First-principles data

Calculations on the (11-20) surface of RuTlF6 [R-3m] (7.7 Å film) with optPBE-vdW yield a largest atomic spin magnetic moment of 2.065 μ_B.
With PBEsol, we obtain for Rb$_{2}$ReBr$_{6}$ [No. 225] (remark: not the ground state) a largest atomic spin magnetic moment of 2.035 μ_B.
With LDA, we obtain for a (110) slab of RhCoZnAl [No. 216] (film 6.2 angstroms in thickness) a largest atomic spin magnetic moment of 0.696 μ_B.
With HSE06, we obtain for CrNi$_{5}$P [No. 123] (remark: doubtful: the cells may be in different spin or electronic states, so their differences needn't come from the stated change) a largest atomic spin magnetic moment of 3.379 μ_B.
Calculations on ZrVSi$_{2}$O$_{7}$ [No. 5] with EV93 yield a largest atomic spin magnetic moment of 2.574 μ_B.
Calculations on NiTa2O6 [P42/mnm] with PBEsol yield a largest atomic spin magnetic moment of 1.560 μ_B. Experimentally, it has an ordered moment of 1.6 μB (for Ni, 1.5 K, neutron powder diffraction).
Calculations on a Lu$_\text{Mg}$ center in ringwoodite (magnesium orthosilicate) (substitution level 1/8) with PBEsol (remark: doubtful: differences from other cells or methods may come from unequal k-meshes, smearings or other settings) yield a largest atomic spin magnetic moment of 0.051 μ_B.
Calculations on MnPtSe$_{4}$ [No. 10] with r2SCAN yield a largest atomic spin magnetic moment of 3.473 μ_B.
Calculations on the (110) surface of MnFe2F8 [I-42m] (10.0 Å film) with r2SCAN (remark: not the ground state; doubtful: the result may have an error that comes from the set-up or the analysis) yield a largest atomic spin magnetic moment of 4.461 μ_B.
With PBEsol, we obtain for a N$_\text{O}$ center in SrHOBr [No. 186] (substitution level 1/8) (remark: doubtful: differences from other cells or methods may come from unequal k-meshes, smearings or other settings) a largest atomic spin magnetic moment of 0.278 μ_B.
Calculations on H$_{8}$CdCuO$_{4}$Cl$_{4}$ [No. 2] with SOGGA11 yield a largest atomic spin magnetic moment of 0.606 μ_B.
Calculations on Sr$_{4}$FeSbO$_{8}$ [No. 65] with PBEsol (remark: not the ground state) yield a largest atomic spin magnetic moment of 3.843 μ_B.